We ran HISS on Sr2WCO6 (P-1, triclinic) (remark: without LO-TO splitting) and found that its highest-frequency Γ mode without LO–TO splitting is 863 cm⁻¹.

When AgAuSn (I4mm, tetragonal) is calculated with HISS (remark: without LO-TO splitting), the highest-frequency Γ mode without LO–TO splitting is 154 cm⁻¹.

We ran HSE06 on ordered In0.4Ga0.4Al0.2As (I-4m2, tetragonal) (+1.6% equibiaxial strain in (001)) (remark: without LO-TO splitting) and found that its highest-frequency Γ mode without LO–TO splitting is 359 cm⁻¹.

We ran HSE06 on NbPd2 (Immm, orthorhombic) (-3% (100) biaxial strain, out-of-plane dimension fixed) (remark: without LO-TO splitting) and found that its highest-frequency Γ mode without LO–TO splitting is 233 cm⁻¹.

We ran HSE06 on YMoGe (P4/nmm, tetragonal) (in the YTaGe lattice) (remark: doubtful; without LO-TO splitting) and found that its highest-frequency Γ mode without LO–TO splitting is 246 cm⁻¹.

We ran r2SCAN on Ga6P2As3Sb (P-4m2, tetragonal) (in the In6P2As3Sb lattice) (remark: without LO-TO splitting) and found that its highest-frequency Γ mode without LO–TO splitting is 282 cm⁻¹.

When K2CdZrO4 (I-4, tetragonal) is calculated with PBEsol (remark: without LO-TO splitting), the highest-frequency Γ mode without LO–TO splitting is 710 cm⁻¹.

When TiVGe (I4/mmm, tetragonal) is calculated with HSE12s (remark: without LO-TO splitting), the highest-frequency Γ mode without LO–TO splitting is 334 cm⁻¹.

When CaMgZn2Al (I-4m2) (-1.5% biaxial strain in the (001) plane) is calculated with r2SCAN (remark: without LO-TO splitting), the highest-frequency Γ mode without LO–TO splitting is 283 cm⁻¹.

When ordered In0.25Ga0.5Al0.25As (Pmm2, orthorhombic) (+2.4% equibiaxial strain in (100)) is calculated with SevenNet-0 (machine-learned potential) (remark: without LO-TO splitting), the highest-frequency Γ mode without LO–TO splitting is 313 cm⁻¹.

When AgInBr4 (I-4, tetragonal) (external pressure of 3 GPa) is calculated with PBEsol (remark: without LO-TO splitting), the highest-frequency Γ mode without LO–TO splitting is 230 cm⁻¹.

When AuS2Cl (C2221, orthorhombic) (in the AuS2Br lattice) is calculated with BEEF-vdW (remark: without LO-TO splitting), the highest-frequency Γ mode without LO–TO splitting is 619 cm⁻¹.

When NiAs-type BaO (P63/mmc) (-3% biaxial strain in the (11-20) plane) is calculated with PBEsol (remark: without LO-TO splitting), the highest-frequency Γ mode without LO–TO splitting is 444 cm⁻¹. Measurements on unstrained BaO (Fm-3m) find a highest zone-centre phonon of 146 cm⁻¹ (infrared TO mode).

We ran SOGGA on RuPd2NiGe2 (P-4m2) (remark: without LO-TO splitting) and found that its highest-frequency Γ mode without LO–TO splitting is 292 cm⁻¹.

We ran optPBE-vdW on AgCu (R-3m, rhombohedral) (remark: without LO-TO splitting) and found that its highest-frequency Γ mode without LO–TO splitting is 194 cm⁻¹.

We ran PET-MAD-S 1.6+D3(BJ) (machine-learned potential) on BSe (R-3m) (+1.6% biaxial strain in the (0001) plane) (remark: without LO-TO splitting) and found that its highest-frequency Γ mode without LO–TO splitting is 1004 cm⁻¹.

We ran HSE06 on BiSb (R3m, rhombohedral) (remark: without LO-TO splitting) and found that its highest-frequency Γ mode without LO–TO splitting is 140 cm⁻¹.

We ran MEAM (force field) on Ti3Pd5 (P4/mmm, tetragonal) (-1.5% equibiaxial strain in (001)) (remark: without LO-TO splitting) and found that its highest-frequency Γ mode without LO–TO splitting is 261 cm⁻¹.

We ran MACE-MPA-0 (machine-learned potential) on K2Li2PtO4 (C2/m, monoclinic) (uniaxial [001] strain of +0.5%) (remark: without LO-TO splitting) and found that its highest-frequency Γ mode without LO–TO splitting is 643 cm⁻¹.

When ZnMoN2 (P63/mmc, hexagonal) (+0.75% equibiaxial strain in (10-10)) is calculated with PBEsol (remark: without LO-TO splitting), the highest-frequency Γ mode without LO–TO splitting is 715 cm⁻¹.

When scheelite-type LuAsO4 (in the LuVO4 lattice) is calculated with PBEsol (remark: without LO-TO splitting), the highest-frequency Γ mode without LO–TO splitting is 786 cm⁻¹. When unstrained LuAsO4 (I41/amd) is measured, the highest zone-centre phonon is 905 cm⁻¹ (polarised Raman).

We ran r2SCAN+D3(BJ) on AgNCO (Cmcm, orthorhombic) (-0.8% equibiaxial strain in (010)) (remark: without LO-TO splitting) and found that its highest-frequency Γ mode without LO–TO splitting is 2186 cm⁻¹.

We ran HSE06 on MgIr2Sn2 (P-3m1) (+0.75% biaxial strain in the (11-20) plane) (remark: without LO-TO splitting) and found that its highest-frequency Γ mode without LO–TO splitting is 305 cm⁻¹.

When MgCd2ZnTe4 (Pmm2) is calculated with r2SCAN (remark: without LO-TO splitting), the highest-frequency Γ mode without LO–TO splitting is 251 cm⁻¹.